DFT results

At the HSE06@PBE level, Ba2AlTaO6 (P4/mmm) shows a theoretical bandgap energy of 2.78 eV.
Experiment gives BaSe (B1, Fm-3m) at ambient pressure a density of 5.02 g/cm³. Experiment gives BaSe (Fm-3m) at ambient pressure a = 6.6 Å. At the DFT-PBEsol level, rock-salt BaSe (No. 225) (at 0.5 GPa) shows a unit-cell edge length a of 6.524 Å, a volumetric mass density of 5.175 g/cm3, an average nearest-neighbor distance ⟨dNN⟩ of 3.262 Å, a minimum first-shell distance around Se of 3.262 Å, a longest Se bond length in the first coordination shell of 3.262 Å and a ΔV/V0 of -1.189 %.
Experimentally, Al (Fm-3m) has a volume of 16.60 Å³/atom (diffraction). According to revPBE, fcc Al has a cell volume per atom of 16.7 Å^3/atom.
According to DFT-PBE, CuNbO₂S (No. 9) (remark: doubtful: the gap is so narrow that the bands may be inverted) has a direction-averaged hole mass mh (harmonic mean) of 0.689 mₑ.
At the PW91 level, AgCl₃Li₂ (No. 71) (+2.4% biaxial strain in the (100) plane) shows a theoretical bandgap energy of 2.65 eV.
According to DFT-PBEsol, InAlPSb (R3m) has a near-Fermi-level density of states (DOS, window half-width ≈ 0.2 eV) of 0.081 states/eV per atom.
Experiment gives GaS8V4 (rhombohedral lacunar spinel, R3m) an ordered moment of 0.22 μB (for V, 1.5 K, powder neutron diffraction). At the DFT (LDA) level, lacunar spinel GaS₈V₄ (No. 216) shows a near-Fermi-level density of states (DOS, window half-width ≈ 0.4 eV) of 0.731 states/eV per atom and a maximum atom-resolved spin moment of 0.003 μ_B.
At the PBE+D3(BJ) level, InGaSeTe (R3m) shows a unit-cell edge length a of 4.049 Å, a lattice parameter c of 24.82 Å, a volumetric mass density of 5.529 g/cm3, an average nearest-neighbor distance ⟨dNN⟩ of 2.639 Å, a minimum first-shell distance around Te of 2.801 Å and a longest Te bond length in the first coordination shell of 2.801 Å.
According to DFT (LDA), AuSe2NbO7 (Cmcm) (remark: doubtful: it includes the strain energy of another functional's geometry) has a formation energy from the elements of -1.41 eV per atom.
At the DFT-PBE level, IrRu₂Ti (No. 123) shows a theoretical bandgap energy of 0.00 eV.
According to DFT-PBE, C₃HfTa₂ (No. 139) has an ab-plane ρ × λ of 9.561 10⁻¹⁶ Ω m², a ρλ along the c-axis of 8.737 10⁻¹⁶ Ω m², a Poisson's ratio νH in the Hill approximation of 0.211, a polycrystalline longitudinal elastic wave velocity vl of 6.491 km/s, a S-wave velocity of the polycrystalline material of 3.927 km/s and a Debye temperature from elastic constants of 570.8 K.
At the DFT-PBE level, barium monoferrite (BaFe₂S₄) (+1% uniaxial strain along [100]) shows a theoretical Eg (direct) of 0.765 eV.
At the AM05 level, ordered CuIn₀.₅Al₁.₅ (No. 42) (+1.5% shear strain between [001] and [010]) shows a near-Fermi-level density of states (DOS, window half-width ≈ 0.2 eV) of 0.339 states/eV per atom, an E_strained − E_unstrained of 0.469 meV per atom and a shear stress of 0.677 GPa.
At the DFT-PBEsol level, B₂MnO₆V (No. 148) (+3.38% shear strain between [11-20] and [1-100]) shows a total magnetic moment per atom of 0.60 μB/atom.
According to hybrid DFT (HSE06), a sheet of GaTe has a conduction band minimum below the vacuum level of 3.61 eV.
According to rev-vdW-DF2, O₂PbZn (No. 99) (+2.4% uniaxial strain along [110]) has an average lateral strain of -1.116 %.
At the DFT (LDA) level, PbSe₂Sn₃Te₂ (No. 139) (+1.5% biaxial strain in the (001) plane) (remark: doubtful: the k-mesh, or the interpolation on it, may be too coarse) shows a lattice parameter c of 12.19 Å, an average nearest-neighbor distance ⟨dNN⟩ of 3.038 Å and a minimum first-shell distance around Se of 3.046 Å.
According to PET-OMat-S (machine-learned potential), N₃Sc₂Y (No. 164) has a min. optical phonon freq. at Γ (imag. as negative) of 143.5 cm⁻¹.
According to DFT-PBE, Cu₄NbP₄V₄ (No. 87) has a cell volume per atom of 12.8 Å^3/atom.
At the DFT-PBE level, LaNaO₆Zr₂ (No. 123) (at 8 GPa) (remark: doubtful) shows an effective mass of electrons of 0.61 mₑ.
According to DFT-PBEsol, AlBaPt (No. 187) has a near-Fermi-level density of states (DOS, window half-width ≈ 0.2 eV) of 0.878 states/eV per atom.
According to PET-OMat-S (machine-learned potential), Hf₃N₈Si₃ (No. 146) has a modulus of rigidity (Hill average) of 78.21 GPa, a Hill-averaged Young's modulus of 202.1 GPa, an elastic constant C11 of 233.2 GPa, an elastic constant C12 of 99.07 GPa, an elastic constant C13 of 114.1 GPa and an elastic constant C33 of 379.1 GPa.
In experiments on GeO2 (P42/mnm), the band gap is 4.68 eV (rutile, 10 K, optical absorption). At the GW (G0W0 from PBE) level, rutile GeO₂ shows a theoretical bandgap energy of 3.13 eV.
At the HSE06@PBE level, AlO₂Rb (No. 227) (+1.6% biaxial strain in the (001) plane) shows a theoretical Eg (direct) of 5.015 eV.